We ran r²SCAN on orthorhombic Al2Ca2Ga4MgZn (space group C222) and found that its ρ is 4.180 g cm⁻³, its mean nearest-neighbor separation is 2.676 Å, its unit cell dimension a is 5.967 Å, its b-axis length is 11.20 Å, its cell length c is 5.975 Å and its average distance d_avg from Mg to the 8 nearest atoms is 2.828 Å. Experiment gives unstrained Al3Nb (tI8 (Al3Ti type), I4/mmm) a band gap of 0 eV (a metal, no gap). When D022 Al3Nb (-1.6% (110) biaxial strain) is calculated with HSE, the computed bandgap energy is 0.00 eV. When tetragonal Hg2MgTe3 (space group I-4m2) is calculated with HISS, the computed direct band gap is 1.165 eV. We ran r²SCAN on tetragonal HfO8Si2Zr (space group I-4) ((001) biaxial strain, ε∥ = +2.4%, ε⊥ = 0) and found that its strain energy is 21.93 meV atom⁻¹ and its mean biaxial stress (tension positive) is 14.18 GPa. When tetragonal AsBaCo2Sb (space group I4mm) is calculated with r²SCAN (remark: doubtful: the cells may be in different spin or electronic states, so their differences needn't come from the stated change), the heat of formation is -0.48 eV/atom. As measured, NbO4Sb (Pna21) has a band gap of 3.12 eV (powder). When orthorhombic NbO4Sb (space group Cmc2_1) is calculated with HSEsol, the computed bandgap energy is 3.24 eV. When rhombohedral CaO6Sc2Sn (space group R3) is calculated with GGA-PBEsol, the computed bandgap energy is 3.57 eV. We ran HSE on tetragonal Nb3Ni2 (space group I4/mmm) and found that its volume is 15.0 Å^3/atom. Experimentally, CaTiO3 (Pnma) has a volume of 11.18 Å³/atom (diffraction). We ran r²SCAN on CaTiO3 (space group Imma) and found that its volume is 11.2 Å^3/atom. When orthorhombic B2Fe2In (space group Cmmm) (fixed Fe2AlB2 cell) is calculated with LDA, the net spin moment is 0.27 μB/atom. We ran MS-B86bl on hexagonal PoSc (space group P6_3/mmc) (remark: doubtful: it relaxed to a cell whose proportions differ from the given one's by over 8%) and found that its computed bandgap energy is 0.00 eV. When IrNi5 (space group Cmmm) (-1.5% biaxial strain in the (010) plane) is calculated with GGA-PBEsol, the volume is 10.9 Å^3/atom. We ran r2SCAN0 on Cu2ZnSnSe2S2 (space group Pmn21) and found that its computed bandgap energy is 1.92 eV. When orthorhombic N2TaV (space group Pmm2) is calculated with HISS+SOC, the near-Fermi-level density of states (DOS, window half-width ≈ 0.2 eV) is 0.024 states/eV per atom. When RbCsPb2As2 (space group C2/m) is calculated with GGA-PBEsol (remark: doubtful: it relaxed to a cell whose proportions differ from the given one's by over 8%), the heat of formation is -0.29 eV/atom. When Ni2Si3 (space group P63/mmc) (on the lattice of Pt2Si3) is calculated with GGA-PBEsol, the near-Fermi-level density of states (DOS, window half-width ≈ 0.2 eV) is 0.357 states/eV per atom.